First-principles data

With mBJ, we obtain for tetragonal AsNO [P4̄] a computed Eg^dir of 3.550 eV.

With HSE06, we obtain for tetragonal Bi₂CaCdK₂ [P4̄m2] a computed Eg^dir of 0.662 eV.

With rVV10, we obtain for monoclinic C₂MgN₂S₂ [P2₁/c] (same cell size and shape as C₂HgN₂S₂) a computed Eg^dir of 3.088 eV.

With PBE0, we obtain for CsCl-type SrTe [Pm-3m] a computed Eg^dir of 1.721 eV. Experiment gives SrTe (Fm-3m) a smallest direct gap of 3.6 eV (optical spectroscopy).

With HSE06, we obtain for tetragonal AgAsGa₂Se₂ [I4̄m2] a computed Eg^dir of 0.886 eV and a hole effective mass (harmonic mean over directions) of 0.218 m_0.

With HSEsol, we obtain for monoclinic calcium metaniobate (CaNb₂O₆) [C2/m] (+1% biaxial strain parallel to (001), zero out-of-plane strain) a computed Eg^dir of 5.296 eV, an energy difference ΔE with respect to the unstrained lattice of 2.549 meV/atom and a direction-averaged in-plane stress σip (positive for tension) of 2.983 GPa.

With PBEsol+D3, we obtain for LaLuSe3 [Pnma] a computed Eg^dir of 1.769 eV.

With HSE06, we obtain for orthorhombic Hg₂MgTe₃ [Imm2] (external pressure of 4 GPa) a computed Eg^dir of 1.239 eV.

With r²SCAN, we obtain for hexagonal beryllium nitride (Be₃N₂) [P6₃/mmc] a computed Eg^dir of 5.467 eV. Measurements on Be3N2 (Ia-3) find a band gap of 3.8 eV (film, ellipsometry).

With AM05, we obtain for orthorhombic Ag₂GaInO₄ [Pmma] a computed Eg^dir of 0.491 eV.

Calculations on Sc2Al3N5 [Imm2] with TPSSh yield a computed Eg^dir of 3.457 eV.

Calculations on 27R-silicon carbide with DD-r²SCANH yield a computed Eg^dir of 4.571 eV. In experiments on SiC (cubic, F-43m), the smallest direct gap is 6.0 eV (300 K).